According to PBEsol, Ta5Mn4Ir [P4/mmm] (+2.4% uniaxial strain along [110]) has an average DOS within approximately ±0.2 eV of the Fermi level of 0.671 states/eV per atom, an E_strained − E_unstrained of 5.754 meV/atom and a uniaxial stress (+ tensile, − compressive) of 5.238 GPa.
According to optB88-vdW, Cu5Ni [R32] has an average DOS within approximately ±0.2 eV of the Fermi level of 0.408 states/eV per atom.
According to r2SCAN, Co4Cu3Fe [Pmmm] (ε_biax = +2% in the (100) plane) has an average DOS within approximately ±0.2 eV of the Fermi level of 0.532 states/eV per atom, an electron spin polarization in an energy window around E_F of -57.05 % and a maximum spin magnetic moment on a single atom of 3.117 Bohr magnetons.
At the WC level, AgAl [Cmmm] (remark: doubtful) shows an average DOS within approximately ±0.2 eV of the Fermi level of 0.347 states/eV per atom.
At the LDA+U level, Cu2MoNiO6 [R3] shows an average DOS within approximately ±0.2 eV of the Fermi level of 0.232 states/eV per atom, an electron spin polarization in an energy window around E_F of -98.24 % and a maximum spin magnetic moment on a single atom of 1.750 Bohr magnetons.
According to LDA (VWN), L12 CoPt3 has an average DOS within approximately ±0.2 eV of the Fermi level of 1.383 states/eV per atom, a mean carrier speed at the Fermi energy of 3.376 10⁵ m/s, an electron spin polarization in an energy window around E_F of -39.66 % and a maximum spin magnetic moment on a single atom of 1.867 Bohr magnetons. Experimentally, it has an ordered moment of 1.64 μB (for Co, polarized neutron diffraction).
At the TM level, CrRuTi2 [Fm-3m] shows an average DOS within approximately ±0.2 eV of the Fermi level of 0.975 states/eV per atom, a mean carrier speed at the Fermi energy of 3.434 10⁵ m/s, an electron spin polarization in an energy window around E_F of -71.99 % and a maximum spin magnetic moment on a single atom of 1.815 Bohr magnetons.
At the PBEsol+U level, NbO [P4/nmm] (in the VO lattice) shows an average DOS within approximately ±0.2 eV of the Fermi level of 0.354 states/eV per atom and a mean carrier speed at the Fermi energy of 6.979 10⁵ m/s.
According to HSE06, NiPdRu2Si2 [P4/mmm] has an average DOS within approximately ±0.2 eV of the Fermi level of 0.426 states/eV per atom, a shear modulus (VRH average) of 83.76 GPa, an aggregate Young's modulus Y (VRH) of 221.9 GPa, an elastic constant C11 of 313.7 GPa, an elastic constant C12 of 174.9 GPa and an elastic constant C13 of 147.6 GPa.
According to r2SCAN, MoPt2-type Pt2V has an average DOS within approximately ±0.2 eV of the Fermi level of 0.652 states/eV per atom, a mean carrier speed at the Fermi energy of 4.886 10⁵ m/s, a shear modulus (VRH average) of 122.8 GPa, an aggregate Young's modulus Y (VRH) of 319.9 GPa, a ν (Hill average) of 0.302 and a speed of sound (longitudinal, polycrystalline) of 5.055 km/s.
According to SCAN, Ir2Rh3Ag [P3m1] (+0.75% uniaxial strain along [0001]) has an average DOS within approximately ±0.2 eV of the Fermi level of 1.181 states/eV per atom.
At the LDA level, IrSi2Zr2 [Immm] (remark: doubtful: the average over energy may be far from the value at the Fermi level itself, and can even change the other way) shows an average DOS within approximately ±0.2 eV of the Fermi level of 0.563 states/eV per atom.
According to rSCAN, Fe2MnNb3 [P4/mmm] has an average DOS within approximately ±0.2 eV of the Fermi level of 0.638 states/eV per atom, an electron spin polarization in an energy window around E_F of 37.42 % and a maximum spin magnetic moment on a single atom of 1.817 Bohr magnetons.
At the PBEsol level, Ni3Zn2Sn [P-3m1] shows an average DOS within approximately ±0.2 eV of the Fermi level of 0.497 states/eV per atom.
According to r2SCAN, Cd2La3Sn2 [Immm] has an average DOS within approximately ±0.2 eV of the Fermi level of 0.793 states/eV per atom.
According to r2SCAN, C3Hf2NZr2 [R-3m] has an average DOS within approximately ±0.2 eV of the Fermi level of 0.136 states/eV per atom.
According to r2SCAN+rVV10, Fe6IrSi [R-3m] has an average DOS within approximately ±0.2 eV of the Fermi level of 0.633 states/eV per atom, an electron spin polarization in an energy window around E_F of -37.43 % and a maximum spin magnetic moment on a single atom of 2.883 Bohr magnetons.
According to HSE12s, Ba2Pt2Pd2P3 [I-4m2] (on the lattice of Ca2Pt2Pd2P3) has an average DOS within approximately ±0.2 eV of the Fermi level of 0.284 states/eV per atom.
According to r2SCAN+rVV10, Mn3Au5 [Cmmm] (at 6 GPa) has an average DOS within approximately ±0.2 eV of the Fermi level of 0.433 states/eV per atom, an electron spin polarization in an energy window around E_F of -39.66 % and a maximum spin magnetic moment on a single atom of 4.301 Bohr magnetons.
At the r2SCAN level, ScSe4 [P4/mcc] shows an average DOS within approximately ±0.2 eV of the Fermi level of 0.316 states/eV per atom, a shear modulus (VRH average) of 27.70 GPa, an aggregate Young's modulus Y (VRH) of 67.95 GPa, an elastic constant C11 of 98.64 GPa, an elastic constant C12 of 29.41 GPa and an elastic constant C13 of 11.90 GPa.
According to PBEsol, CrIr6Nb [P4/mmm] has an average DOS within approximately ±0.2 eV of the Fermi level of 0.661 states/eV per atom, an electron spin polarization in an energy window around E_F of 37.16 % and a maximum spin magnetic moment on a single atom of 1.615 Bohr magnetons.
According to HSE06, C3HfNbW [P3m1] has an average DOS within approximately ±0.2 eV of the Fermi level of 0.266 states/eV per atom.
At the r2SCAN+rVV10 level, Ni2PdCuIn2 [P-6m2] shows an average DOS within approximately ±0.2 eV of the Fermi level of 0.462 states/eV per atom.
At the TASK level, UAs [Fm-3m] shows an average DOS within approximately ±0.2 eV of the Fermi level of 2.127 states/eV per atom, a mean carrier speed at the Fermi energy of 1.185 10⁵ m/s, an electron spin polarization in an energy window around E_F of 88.45 % and a maximum spin magnetic moment on a single atom of 2.489 Bohr magnetons. Experiment gives UAs (Fm-3m) an ordered moment of 1.9 μB (NaCl type, for U, type I phase, 63-127 K).
According to LDA (VWN), CaNiO2 [P4/mmm] (under an applied pressure of 12 GPa) has an average DOS within approximately ±0.2 eV of the Fermi level of 0.662 states/eV per atom, a mean carrier speed at the Fermi energy of 2.268 10⁵ m/s and a maximum spin magnetic moment on a single atom of 0.240 Bohr magnetons.
According to r2SCAN, GaNi5P [P4/mmm] (ε_biax = +1.6% in the (100) plane) has an average DOS within approximately ±0.2 eV of the Fermi level of 0.178 states/eV per atom, an E_strained − E_unstrained of 5.309 meV/atom and a mean in-plane stress σ_∥ (positive = tensile) of 4.545 GPa.
According to PBEsol, HfMoSi [P-62m] has an average DOS within approximately ±0.2 eV of the Fermi level of 1.018 states/eV per atom.
According to PBEsol, EuMg5 [Cmmm] (remark: not the ground state; doubtful) has an average DOS within approximately ±0.2 eV of the Fermi level of 0.953 states/eV per atom.
According to WC, ScSb [Pm-3m] has an average DOS within approximately ±0.2 eV of the Fermi level of 1.316 states/eV per atom and a mean carrier speed at the Fermi energy of 3.061 10⁵ m/s.
According to r2SCAN, BaSb [C2/m] has an average DOS within approximately ±0.2 eV of the Fermi level of 0.147 states/eV per atom, a total-energy difference E − E_P-62m of 53.63 meV/atom and a mean carrier speed at the Fermi energy of 2.531 10⁵ m/s.
According to r2SCAN, Hg5Se4Te [Immm] (remark: doubtful) has an average DOS within approximately ±0.2 eV of the Fermi level of 0.454 states/eV per atom.
According to WC, Au5In [P2/m] has an average DOS within approximately ±0.2 eV of the Fermi level of 0.299 states/eV per atom.